First-principles data

Calculations on MgZn4O5 [I-4] with SevenNet-l3i5 (machine-learned potential) yield a mean atomic volume of 12 Å^3/atom.
Calculations on tetragonal ordered Ba$_{0.5}$Sr$_{0.5}$La$_{2}$MgO$_{5}$ [I422] with r²SCAN+D3(BJ)-ATM yield a mean atomic volume of 15 Å^3/atom.
Calculations on tetragonal CdAgRbTe$_{2}$ [I-4m2] with r2SCAN yield a mean atomic volume of 33 Å^3/atom.
With PBEsol, we obtain for tetragonal SnAu$_{2}$MgTe$_{4}$ [I-4] a mean atomic volume of 32 Å^3/atom.
Calculations on rhombohedral GaPdSrBa [R3m] with HSE06 yield a mean atomic volume of 37 Å^3/atom.
With PBEsol, we obtain for tetragonal NbBaNO$_{2}$ [P4mm] a mean atomic volume of 14 Å^3/atom.
Calculations on BaMg3Te4 [Pm-3m] with r2SCAN yield a mean atomic volume of 32 Å^3/atom.
Experiment gives unstrained SiC (51-layer polytype, R3m) a volume of 10.34 Å³/atom (diffraction). Calculations on tetragonal SiC [P4$_{2}$/mnm] ((001) in-plane biaxial strain of -1.6%) with r2SCAN yield a mean atomic volume of 10 Å^3/atom.
With r2SCAN, we obtain for orthorhombic WRuCo$_{4}$Si$_{4}$ [Cmmm] a mean atomic volume of 12 Å^3/atom.
Calculations on tetragonal InRhIrTi [I-4m2] ((001) in-plane biaxial strain of -0.5%) with PBEsol yield a mean atomic volume of 15 Å^3/atom.
Calculations on BaCaAs2 [P-6m2] (-2% uniaxial strain along [1-100]) with PET-OMat-S+D3(BJ) (machine-learned potential) yield a mean atomic volume of 31 Å^3/atom.
With HSE06+D3, we obtain for tetragonal SiCl$_{4}$ [I-42m] a mean atomic volume of 32 Å^3/atom.
With HSE06, we obtain for AgRhS2 [R3m] a mean atomic volume of 18 Å^3/atom.
Calculations on V4CN3 [P2/m] with PBEsol yield a mean atomic volume of 8 Å^3/atom.
In experiments on ZrO2 (P21/c), the volume is 11.73 Å³/atom (298 K, diffraction). Calculations on orthorhombic ZrO$_{2}$ [Pbca] with rigid-ion Morse (force field) yield a mean atomic volume of 13 Å^3/atom.
Calculations on rhombohedral CsHS [R3m] with optPBE-vdW yield a mean atomic volume of 31 Å^3/atom.
Calculations on tetragonal ordered Mg$_{0.4}$Zn$_{0.6}$O [I-4m2] ((001) in-plane biaxial strain of -2%) with rigid-ion Morse (force field) yield a mean atomic volume of 12 Å^3/atom.
Calculations on tetragonal PdCoTi$_{2}$La [I4mm] with MACE-MPA-0 (machine-learned potential) yield a mean atomic volume of 19 Å^3/atom.
Calculations on rhombohedral Bi$_{2}$BaLi$_{4}$ [R-3m] with PBEsol yield a mean atomic volume of 25 Å^3/atom.
Calculations on KIrS2 [R3m] (+3% uniaxial strain along [0001]) with SOGGA11-X yield a mean atomic volume of 21 Å^3/atom.
Calculations on cubic InAgAuMg [F-43m] with AM05 yield a mean atomic volume of 18 Å^3/atom.
Calculations on triclinic Ba$_{3}$As$_{2}$P$_{4}$N$_{8}$O$_{6}$ [P-1] (ε_[001] = -1.2%, uniaxial) with r²SCANh yield a mean atomic volume of 14 Å^3/atom.
With PBEsol, we obtain for B19 RhMo a mean atomic volume of 14 Å^3/atom.
With TPSS, we obtain for tetragonal NiPt$_{2}$Hf [I4/mmm] a mean atomic volume of 15 Å^3/atom.